First-principles data

compound & symmetry & case & theory & remark & result & measured \\
\hline
AlB$_5$P$_6$ & P$\bar{6}$m2 & - & PBE+D3(BJ) & - & V/N 16.9 Å³ per atom & - \\
SrAu$_2$ZrSe$_4$ & Imm2 & - & PW91 & - & average DOS within approximately ±0.2 eV of the Fermi level 0.141 states/eV per atom & - \\
Ba$_2$LaTi$_3$O$_9$ & P$\bar{3}$m1 & - & PET-OMat-S (machine-learned potential) & without LO-TO splitting & ω$_{max}$(Γ) 665 cm-1 & - \\
Pt3Ni3Ge2Si & Pm & -1.5% biaxial strain in the (001) plane & DFT-PBEsol & - & d$_{max}$ from Ge to its first coordination shell 2.793 Å; strain perpendicular to the (001) plane 1.946 % & - \\
CuPdNiGa & F$\bar{4}$3m & - & DFT-PBE & - & formation energy per atom -0.31 eV atom⁻¹ & - \\
Ga$_2$NAs & P3m1 & (10$\bar{1}$0) biaxial strain, ε = -1% & DFT-PBE & - & c lattice constant 6.037 Å; ρ$_{calc}$ 5.513 g cm⁻³; ⟨d$_{NN}$⟩ 2.106 Å; shortest Ga nearest-neighbour distance 1.962 Å; d$_{max}$ from Ga to its first coordination shell 2.181 Å; strain perpendicular to the (10$\bar{1}$0) plane 0.875 % & - \\
InGaAl2Se6 & Cm & - & DFT (LDA) & - & V/N 26.4 Å³ per atom & - \\
Pb2SSe & R3m & - & DFT-PBEsol & - & calculated E$_g$ 0.73 eV & PbS0.5Se0.5 (alloy, Fm-3m): band gap 0.33 eV (300 K) \\
SnGe$_3$Se$_2$Te$_2$ & C2/m & - & DFT-PBE & doubtful: it includes the strain energy of another functional's geometry & formation energy per atom -0.17 eV atom⁻¹ & - \\
InGaAl2P4 & R3m, #160 & +0.75% uniaxial strain parallel to [0001] & PET-OMat-S+D3(BJ) (machine-learned potential) & - & E$_{strained}$ − E$_{unstrained}$ 0.482 meV atom⁻¹; uniaxial stress (tension positive) 1.007 GPa & - \\
body-centered cubic Au & - & - & EAM (force field) & - & V/N 17.3 Å³ per atom & Au (Fm-3m): volume 16.96 Å³/atom (diffraction) \\
Mg$_2$CrO$_4$ & I4/mmm & cell parameters taken from Cd$_2$CrO$_4$ & revPBE+U & - & net magnetic moment μ 0.29 μB per atom & - \\